{"formula": "Cs2Ag2SeTe", "sg": "P4mm", "xc": "HSE06", "calculated lowest direct bandgap [eV]": 1.731}
{"formula": "Fr2KYBr6", "sg": "Fm-3m", "xc": "MS1", "calculated lowest direct bandgap [eV]": 4.979}
{"formula": "Zn₄CdTe₅", "sg": "P3m1, No. 156", "xc": "HSE06", "calculated lowest direct bandgap [eV]": 1.800}
{"formula": "Rb2SnCl6", "sg": "P-3m1", "xc": "HSE06", "calculated lowest direct bandgap [eV]": 3.905, "measured": "Rb2SnCl6 (Fm-3m): optical gap 4.42 eV (powder, diffuse reflectance)"}
{"formula": "CsYZnSe3", "sg": "Cmcm", "case": "on the lattice of CsYCdSe3", "xc": "r2SCAN50", "calculated lowest direct bandgap [eV]": 5.670, "measured": "unstrained CsYZnSe3 (Cmcm): band gap 2.29 eV ((001) face, optical)"}
{"formula": "zincblende magnesium selenide", "case": "+2.25% (111) biaxial strain", "xc": "QSGW", "calculated lowest direct bandgap [eV]": 4.688, "measured": "unstrained MgSe (zinc blende, F-43m): band gap 4.05 eV (300 K)"}
{"formula": "CaKCsBrI₃", "sg": "Imm2, No. 44", "case": "with the lattice vectors of CsRbCaBrI₃", "xc": "PBEsol", "calculated lowest direct bandgap [eV]": 3.818}
{"formula": "InAl2NP2", "sg": "Cm", "xc": "r2SCAN", "calculated lowest direct bandgap [eV]": 0.475}
{"formula": "wurtzite silicon carbide", "xc": "LDA", "calculated lowest direct bandgap [eV]": 3.889, "measured": "SiC (cubic, F-43m): smallest direct gap 6.0 eV (300 K)"}
{"formula": "Al₃Ga₂Sb₅", "sg": "I4̄m2, No. 119", "xc": "HSE06", "calculated lowest direct bandgap [eV]": 1.286}
{"formula": "Al₂BaTe₂Se₂", "sg": "Pnc2, No. 30", "xc": "LDA", "calculated lowest direct bandgap [eV]": 2.174}
{"formula": "Ag2O3", "sg": "Fdd2", "case": "+3% uniaxial strain along [001]", "xc": "DD-RSH-CAM+SOC", "calculated lowest direct bandgap [eV]": 2.567}